{"formula": "hexagonal ZrAuZn4", "sg": "No. 191", "xc": "PBEsol", "V/N [Å3/atom]": 15.6}
{"formula": "cubic Mo6RuAg", "sg": "No. 200", "xc": "BEEF-vdW", "V/N [Å3/atom]": 15.9}
{"formula": "cubic antiperovskite Mg3NAs", "xc": "PBEsol0", "V/N [Å3/atom]": 14.6}
{"formula": "rhombohedral Na3HgF6", "sg": "No. 146", "case": "at a pressure of 12 GPa", "xc": "HSE12s", "V/N [Å3/atom]": 11.8}
{"formula": "rhombohedral LuAgSSe", "sg": "No. 166", "case": "(11-20) plane strained biaxially by +3%", "xc": "PET-MAD-S 1.6 (machine-learned potential)", "V/N [Å3/atom]": 22.8}
{"formula": "trigonal TiW5Al2C4", "sg": "No. 156", "xc": "r2SCAN+rVV10", "V/N [Å3/atom]": 12.3}
{"formula": "Zn3CoN", "sg": "P4/mmm", "xc": "PBEsol", "V/N [Å3/atom]": 12.3}
{"formula": "InGaAl2P2Sb2", "sg": "P2", "xc": "PBEsol+D3(BJ)+SOC", "V/N [Å3/atom]": 24.8}
{"formula": "orthorhombic Nb3CN2", "sg": "No. 38", "xc": "PBEsol", "V/N [Å3/atom]": 11.5}
{"formula": "LaPdCuZn", "sg": "R3m", "case": "-2.4% biaxial strain in the (11-20) plane", "xc": "PBEsol", "V/N [Å3/atom]": 18.9}
{"formula": "hexagonal SiC", "sg": "No. 187", "case": "-2% uniaxial deformation along [0001]", "xc": "GFN1-xTB (tight binding)", "V/N [Å3/atom]": 15.7, "experiment": "unstrained SiC (R3m): volume = 10.33 Å³/atom (diffraction)"}
{"formula": "trigonal InGa4AlP6", "sg": "No. 156", "xc": "PET-MAD-S 1.6 (machine-learned potential)", "V/N [Å3/atom]": 21.2}
{"formula": "tetragonal Pd2CuAl3", "sg": "No. 123", "xc": "r2SCAN", "V/N [Å3/atom]": 13.8}
{"formula": "orthorhombic NbNiSi", "sg": "No. 74", "xc": "r2SCAN", "V/N [Å3/atom]": 13.0}
{"formula": "trigonal YScCu2Ga2", "sg": "No. 164", "case": "at a pressure of 9 GPa", "xc": "PBEsol", "V/N [Å3/atom]": 16.0}
{"formula": "trigonal Ga2AlAs3", "sg": "No. 156", "xc": "LDA", "V/N [Å3/atom]": 22.3}
{"formula": "tetragonal F", "sg": "No. 87", "case": "at a pressure of 2 GPa", "xc": "HSE06+D3(BJ)", "V/N [Å3/atom]": 14.5}
{"formula": "SO2", "sg": "P1", "xc": "HSE06+D3", "remark": "doubtful: two programs disagree under rVV10", "V/N [Å3/atom]": 19.7, "experiment": "SO2 (Aea2): volume = 18.45 Å³/atom (143 K, diffraction)"}
{"formula": "tetragonal Ta4WCr", "sg": "No. 123", "xc": "HSE06", "V/N [Å3/atom]": 16.6}
{"formula": "Mg2Sn2Se3Te", "sg": "Cm", "xc": "r2SCAN", "V/N [Å3/atom]": 25.8}
{"formula": "tetragonal TiTa", "sg": "No. 123", "xc": "r2SCAN-L", "V/N [Å3/atom]": 17.5}
{"formula": "MgLu2SiO6", "sg": "R-3", "xc": "r2SCAN", "V/N [Å3/atom]": 10.1}
{"formula": "tetragonal TiNb", "sg": "No. 139", "xc": "PET-OMAD-S (machine-learned potential)", "V/N [Å3/atom]": 16.9}
{"formula": "tetragonal Mg2Sc2Cd3Zn", "sg": "No. 115", "xc": "rev-vdW-DF2", "V/N [Å3/atom]": 20.0}
{"formula": "trigonal Ta2CO", "sg": "No. 156", "xc": "AM05", "V/N [Å3/atom]": 13.4}
{"formula": "tetragonal Ti3Ir2Pt", "sg": "No. 123", "case": "(001) plane strained biaxially by -2.4%", "xc": "r2SCAN", "V/N [Å3/atom]": 14.6}
{"formula": "orthorhombic NaAgTe", "sg": "No. 67", "xc": "r2SCAN", "remark": "doubtful: it relaxed to a cell whose proportions differ from the given one's by over 8%", "V/N [Å3/atom]": 32.6}
{"formula": "monoclinic BaSbAs", "sg": "No. 11", "xc": "r2SCAN+SOC", "V/N [Å3/atom]": 32.9}
{"formula": "monoclinic TiAlTa2C4", "sg": "No. 10", "xc": "rVV10", "V/N [Å3/atom]": 10.8}
{"formula": "monoclinic Ca3Tl3SeS2Cl3", "sg": "No. 8", "case": "-2% uniaxial deformation along [100]", "xc": "r2SCAN+rVV10", "V/N [Å3/atom]": 27.8}
{"formula": "orthorhombic KNbS3", "sg": "No. 38", "xc": "r2SCAN", "remark": "doubtful: it relaxed to a cell whose proportions differ from the given one's by over 8%", "V/N [Å3/atom]": 25.2}
{"formula": "tilasite (CaMgAsO4F)", "case": "at a pressure of 8 GPa", "xc": "PET-MAD-S 1.6 (machine-learned potential)", "V/N [Å3/atom]": 11.3, "experiment": "CaMgAsO4F (C2/c) at ambient pressure: volume = 12.11 Å³/atom (diffraction)"}